Computed values

| formula | space group | method | volume [Å³ per atom] | experiment |
|---|---|---|---|---|
| ZrNi4Sn | #216 | r2SCAN | 14 | - |
| Nb2CuZn2Al | #12 | PBEsol | 14 | - |
| RuAl2 | #139 | r2SCAN | 14 | - |
| OsTe16S7O56 | #6 | r²SCAN+rVV10 | 14 | - |
| Ba2Ca3O(O2)4 | #5 | r2SCAN | 14 | - |
| PbLa2S4 | #122 | r²SCAN+rVV10 | 24 | - |
| Be2PCl | Pna21 | HSE06 | 19 | - |
| LiScZr2N4 | #166 | r2SCAN | 12 | - |
| CaAg3Zn2V2O12 | #201 | r2SCAN | 11 | - |
| Pt3Ga2Si4 | #164 | r2SCAN | 16 | - |
| orthorhombic molybdenum monoboride | - | r2SCAN | 10 | MoB (I41/amd): volume = 10.23 Å³/atom (diffraction) |
| Th5Bi3 | #193 | r²SCAN+rVV10 | 32 | - |
| IrCuB | #43 | r2SCAN | 12 | volume = 11.74 Å³/atom (diffraction) |
| CsOH | Cmc21 | r2SCAN | 19 | - |
| Y4SbAs3 | Pm-3m | r²SCAN+rVV10 | 26 | - |
| cubic BAs | F-43m | r2SCAN | 14 | volume = 13.63 Å³/atom (diffraction) |
| FeTi6GeO16 | #59 | r²SCAN+U | 10 | - |
| CsK6Lu7Hf5O24 | #2 | r2SCAN | 17 | - |
| SrLaMgHfO5F | P21 | HSE06 | 13 | - |
| NiPtAl2 | #225 | r2SCAN | 13 | - |
| WMoO6 | #143 | r²SCAN+U | 15 | - |
| LuY9Co8Al6 | #6 | r2SCAN | 20 | - |
| Hf5Ta2C6O2 | #164 | r2SCAN | 12 | - |
| Hg2ZnBeS4 | I-4 | r2SCAN | 21 | - |